{"formula": "Ba2 O6 Ti1 Zr1", "sg": "Fm-3m, cubic", "case": "neutral interstitial Cu, supercell size: 30 atoms", "xc": "hybrid DFT (HSE06)", "remark": "doubtful: a missing or small moment may come from starting with too little spin, or none", "theoretical largest spacing between adjacent energy levels near the Fermi level [eV]": 2.908, "theoretical highest occupied to lowest unoccupied eigenvalue gap [eV]": 0.000, "experiment": "undoped Ba2 O6 Ti1 Zr1 (alloy, Pm-3m): band gap 3.3 eV (diffuse reflectance)"}
{"formula": "B2PAs", "sg": "Cm", "case": "under +1.2% of biaxial strain in the (10-10) plane ({211} on the underlying cubic axes)", "xc": "rSCAN", "theoretical largest spacing between adjacent energy levels near the Fermi level [eV]": 1.094, "theoretical highest occupied to lowest unoccupied eigenvalue gap [eV]": 1.094}
{"formula": "B1 Mg3 N3", "sg": "P4/mmm, tetragonal", "case": "Pb substituting for B, 1 in every 8 substituted", "xc": "DFT-PBEsol", "theoretical largest spacing between adjacent energy levels near the Fermi level [eV]": 0.833, "theoretical highest occupied to lowest unoccupied eigenvalue gap [eV]": 0.000}
{"formula": "Cd1 Hg1 Se4 Zn2", "sg": "P1, triclinic", "xc": "DFT-PBEsol", "theoretical largest spacing between adjacent energy levels near the Fermi level [eV]": 0.211, "theoretical highest occupied to lowest unoccupied eigenvalue gap [eV]": 0.211}
{"formula": "B3 BeSe", "case": "Ag substituting for Be, 1 in every 27 substituted", "xc": "DFT (r2SCAN)", "theoretical largest spacing between adjacent energy levels near the Fermi level [eV]": 2.694, "theoretical highest occupied to lowest unoccupied eigenvalue gap [eV]": 0.000, "experiment": "undoped BeSe (F-43m): band gap 4.0 eV"}
{"formula": "ordered In0.5Ga0.5P", "sg": "P-4m2, tetragonal", "case": "Te substituting for P (next to 4 In), 1 in every 12 substituted", "xc": "hybrid DFT (HSE06)", "theoretical largest spacing between adjacent energy levels near the Fermi level [eV]": 1.340, "theoretical highest occupied to lowest unoccupied eigenvalue gap [eV]": 0.000, "experiment": "undoped In0.5Ga0.5P (alloy, F-43m): band gap 1.9 eV (295 K)"}
{"formula": "half-Heusler TiPtGe", "xc": "DD-RSH-CAM", "theoretical largest spacing between adjacent energy levels near the Fermi level [eV]": 1.339, "theoretical highest occupied to lowest unoccupied eigenvalue gap [eV]": 1.339}
{"formula": "cubic perovskite SrSiO3", "case": "Er substituting for Sr, doped with 25% erbium", "xc": "DFT-PBEsol", "remark": "doubtful", "theoretical largest spacing between adjacent energy levels near the Fermi level [eV]": 0.937}
{"formula": "cubic double perovskite Ba2UZnO6", "case": "neutral U-on-Ba antisite defect, supercell size: 40 atoms", "xc": "HISS", "remark": "doubtful", "theoretical largest spacing between adjacent energy levels near the Fermi level [eV]": 3.264}
{"formula": "Cu1 F6 Ni1 Sr1", "sg": "C2, monoclinic", "case": "neutral F self-interstitial, supercell size: 27 atoms", "xc": "LC-ωPBE", "remark": "doubtful", "theoretical largest spacing between adjacent energy levels near the Fermi level [eV]": 6.313}
{"formula": "Au1 La1 S2", "sg": "Pc, monoclinic", "case": "neutral S self-interstitial, supercell size: 32 atoms", "xc": "DD-r2SCANH", "theoretical largest spacing between adjacent energy levels near the Fermi level [eV]": 3.104, "theoretical highest occupied to lowest unoccupied eigenvalue gap [eV]": 3.104}
{"formula": "Cl6 In2 Na1 Sc1", "sg": "R3, rhombohedral", "case": "Br substituting for Cl (next to 1 Na and 1 Sc), 1 in every 18 substituted", "xc": "RS-DDH", "theoretical largest spacing between adjacent energy levels near the Fermi level [eV]": 4.991, "theoretical highest occupied to lowest unoccupied eigenvalue gap [eV]": 4.991}
{"formula": "Sc3Ga2Al3N8", "sg": "P3m1", "xc": "hybrid DFT (HSE06)", "theoretical largest spacing between adjacent energy levels near the Fermi level [eV]": 3.833, "theoretical highest occupied to lowest unoccupied eigenvalue gap [eV]": 3.833}
{"formula": "Cl2 Mn2 S1", "sg": "C2/m, monoclinic", "xc": "hybrid DFT (HSE06)", "theoretical largest spacing between adjacent energy levels near the Fermi level [eV]": 3.853, "theoretical highest occupied to lowest unoccupied eigenvalue gap [eV]": 3.853, "highest spin magnetic moment among all atomic sites [μB]": 4.507}
{"formula": "Cd3 S1 Te3 Zn1", "sg": "R3m, rhombohedral", "xc": "hybrid DFT (HSE06)", "theoretical largest spacing between adjacent energy levels near the Fermi level [eV]": 1.137, "theoretical highest occupied to lowest unoccupied eigenvalue gap [eV]": 1.137}
{"formula": "TlGaF6", "sg": "R-3", "xc": "r2SCAN+D3(BJ)", "theoretical largest spacing between adjacent energy levels near the Fermi level [eV]": 3.636, "theoretical highest occupied to lowest unoccupied eigenvalue gap [eV]": 3.636}
{"formula": "Mo1 S2 Se2 W1", "sg": "Pmn21, orthorhombic", "case": "Cr substituting for W, 1 in every 4 substituted", "xc": "hybrid DFT (HSE06)", "theoretical largest spacing between adjacent energy levels near the Fermi level [eV]": 1.199, "theoretical highest occupied to lowest unoccupied eigenvalue gap [eV]": 1.199, "experiment": "Mo1 S2 Se2 W1 (alloy, P63/mmc): optical gap 1.74 eV (nanostructure, UV-Vis absorbance)"}
{"formula": "Mg2AgAlS4", "sg": "I-42m", "case": "Fe substituting for Mg, 1 in 16", "xc": "DFT (r2SCAN)", "remark": "doubtful", "theoretical largest spacing between adjacent energy levels near the Fermi level [eV]": 0.938}
{"formula": "B1 Mg1 O3 Rb1", "sg": "P213, cubic", "case": "neutral vacancy on the Mg sublattice, supercell size: 24 atoms", "xc": "HLE16", "theoretical largest spacing between adjacent energy levels near the Fermi level [eV]": 6.282, "theoretical highest occupied to lowest unoccupied eigenvalue gap [eV]": 0.000}
{"formula": "Na2YInI6", "sg": "R3", "case": "Mn substituting for Na (site 2 of 2), 1 in 6", "xc": "hybrid DFT (HSE06)", "theoretical largest spacing between adjacent energy levels near the Fermi level [eV]": 1.787, "theoretical highest occupied to lowest unoccupied eigenvalue gap [eV]": 1.419, "net spin magnetic moment per cell [μB]": 4, "highest spin magnetic moment among all atomic sites [μB]": 4.238}
{"formula": "Co1 Ni1 O6 Y2", "sg": "R-3, rhombohedral", "case": "Zn substituting for Ni, 1 in every 4 substituted", "xc": "hybrid DFT (HSE06)", "theoretical largest spacing between adjacent energy levels near the Fermi level [eV]": 2.183, "theoretical highest occupied to lowest unoccupied eigenvalue gap [eV]": 2.183, "net spin magnetic moment per cell [μB]": 10, "highest spin magnetic moment among all atomic sites [μB]": 1.665}
{"formula": "B1 Cu1 S1 Se1", "sg": "Cc, monoclinic", "xc": "r2SCAN+D3(BJ)-ATM", "theoretical largest spacing between adjacent energy levels near the Fermi level [eV]": 1.649, "theoretical highest occupied to lowest unoccupied eigenvalue gap [eV]": 1.649}
{"formula": "In1 Li1 O8 W2", "sg": "C2/c, monoclinic", "case": "Cu substituting for Li, 1 in every 4 substituted", "xc": "HISS+SOC", "theoretical largest spacing between adjacent energy levels near the Fermi level [eV]": 2.407, "theoretical highest occupied to lowest unoccupied eigenvalue gap [eV]": 2.407}
{"formula": "Pb5S2Te3", "sg": "R-3m", "xc": "hybrid DFT (HSE06)", "theoretical largest spacing between adjacent energy levels near the Fermi level [eV]": 1.011, "theoretical highest occupied to lowest unoccupied eigenvalue gap [eV]": 1.011}